Computed values

Substitutional Zn on the Si site (Zn<sub>Si</sub>) in tetragonal CaCo<sub>2</sub>SiGe [I4mm] (1 out of 5) was studied in DFT-HSE06 (remark: doubtful: it includes the strain energy of another functional's geometry), where its energy of substitution equals 2.0 eV. Within DFT-r2SCAN, the neutral F vacancy (V<sub>F</sub>) (site 2 of 2) in orthorhombic sodium nickel trifluoride (NaNiF<sub>3</sub>) [Cmcm] (30-site supercell) (remark: not the ground state) is found to have a net magnetic moment of the simulation cell (spin only) of 11 Bohr magnetons and a maximum local spin moment of 1.756 Bohr magnetons. Within DFT-r2SCAN, the tetragonal AgIn<sub>2</sub>PSe<sub>2</sub> (100) surface [I-4m2] (film 6.3 angstroms in thickness) is found to have a surface energy of 0.6 J/m². Experimentally, Si (Cmcm) has a band gap of 1.29 eV (powder, optical absorption edge). open-framework elemental silicon (Si24) was studied in HISS+SOC, where its calculated energy gap equals 1.3 eV. Within DFT-HSE06, cubic YFeF<sub>6</sub> [Fm-3m] is found to have a maximum local spin moment of 4.299 Bohr magnetons. A neutral H interstitial in BaUSi2O8 [Cmcm] (24-atom cell) was studied in DFT-r2SCAN, where its net magnetic moment of the simulation cell (spin only) equals 1 Bohr magnetons. The neutral Fe vacancy (V<sub>Fe</sub>) in hexagonal Fe<sub>3</sub>Al<sub>2</sub>Si [P6<sub>3</sub>/mmc] (36-site supercell) was studied in PBEsol+DMFT, where its max. long-lived d moment (PM state) equals 1.035 Bohr magnetons and its largest instantaneous d-shell moment m<sub>inst</sub> equals 1.926 Bohr magnetons. Within rev-vdW-DF2, the neutral La vacancy (V<sub>La</sub>) in orthorhombic La<sub>2</sub>Ni<sub>2</sub>Ga [Cmmm] (30-atom supercell, referenced to the pure elements) (remark: doubtful: it includes the strain energy of another functional's geometry) is found to have a formation enthalpy of 3.3 eV. Within HISS+SOC, a 2D sheet of trigonal Mg<sub>2</sub>SeI<sub>2</sub> [P-3m1] (N = 2 layers) is found to have a calculated lowest direct bandgap of 4.086 eV. Within PET-OMat-S (machine-learned potential), the trigonal CaZn<sub>2</sub>Bi<sub>2</sub> (11-20) surface [P-3m1] (film 9.1 angstroms in thickness) is found to have a surface energy of 0.3 J/m². the orthorhombic NbW<sub>3</sub>Mo<sub>2</sub> (010) surface [Imma] (film 9.5 angstroms in thickness) was studied in DFT-r2SCAN, where its surface energy equals 3.9 J/m². Neutral antisite Al on the Ga sublattice (Al<sub>Ga</sub>) (site 1 of 3) in tetragonal Sr<sub>2</sub>ZnGa<sub>4</sub>Al<sub>3</sub> [P-4m2] (30-atom supercell, referenced to the pure elements) was studied in DFT-PBEsol, where its formation enthalpy equals 0.3 eV.